compound; symmetry; case; functional; remark; result; lab value
BiCaCuTe3; P2_1/m, No. 11; -; PBEsol; -; calculated E_gap 0.72 eV; -
CSi3W4; Fmm2, No. 42; -; PET-MAD-S 1.6 (machine-learned potential); -; "transverse wave speed c_T in a polycrystalline solid 3.102 km/s; θ_D from the mean sound velocity 427.8 K"; -
Cu2In2SbSn; P-4m2, No. 115; -; r2SCAN; -; bulk resistivity at room temperature 11.3 μΩ-cm; -
Al3Co2; P-3m1, No. 164; -; r2SCAN; -; "mass per unit volume 4.945 g cm⁻³; average nearest-neighbor distance ⟨d_NN⟩ 2.402 Å; length of lattice vector a 3.992 Å; lattice parameter c 4.837 Å; mean bond length between the Co site and its 11 nearest neighbours 2.515 Å"; -
BPd2; Pnnm, No. 58; +1% [001] uniaxial strain; HSEsol; -; lowest zone-centre optic mode frequency (negative when imaginary) 105.8 1/cm; -
FORu; P3m1, No. 156; -; r2SCAN+rVV10; -; lowest zone-centre optic mode frequency (negative when imaginary) 347.5 1/cm; -
infinite-layer CaCuO2; -; +1.5% strain along the [110] axis, no transverse cell relaxation; PET-MAD-S 1.6 (machine-learned potential); without LO-TO splitting; highest phonon wavenumber at q = 0 (without LO–TO splitting) 567 1/cm; CaCuO2 (infinite-layer, P4/mmm): highest zone-centre phonon 573 cm⁻¹ (film, 300 K, infrared reflectivity)
LiLuTe2; R-3m; -; r2SCAN-L; -; hole eff. mass (directional harmonic avg.) 0.407 m_0; -
BC8 Si; -; +2.4% strain along the [111] axis, no transverse cell relaxation; r2SCAN; -; "ΔE vs. the undeformed cell 6.138 meV per atom; axial stress under uniaxial loading (tensile positive) 4.434 GPa"; -
Co6MoNb; P4/mmm, No. 123; -; PBEsol; -; "C13 200.7 GPa; C33 351.5 GPa; C44 158.8 GPa; largest on-site spin moment 0.945 μ_B; VRH Poisson's ratio 0.294; longitudinal acoustic velocity (polycrystalline average) 6.509 km/s"; -
F6KNaSi; P312, No. 149; -; r2SCAN; without LO-TO splitting; highest phonon wavenumber at q = 0 (without LO–TO splitting) 717 1/cm; -
Cd3HgSe6Zn2; Cm, No. 8; -; r2SCAN+SOC; -; volume 26.7 Å³/atom; -
AlB2Ga2Sb5; Cm, No. 8; -; r2SCAN+D3(BJ); -; calculated E_gap 0.31 eV; -
RhScTe; F-43m, No. 216; -; HSE06; without LO-TO splitting; highest phonon wavenumber at q = 0 (without LO–TO splitting) 228 1/cm; -
ordered K0.5Na0.5BaBr3; R3, No. 146; -; HSE06; -; calculated lowest direct bandgap 5.699 eV; -
WMoCo2; Cmmm; -; MACE-MPA-0 (machine-learned potential); without LO-TO splitting; highest phonon wavenumber at q = 0 (without LO–TO splitting) 229 1/cm; -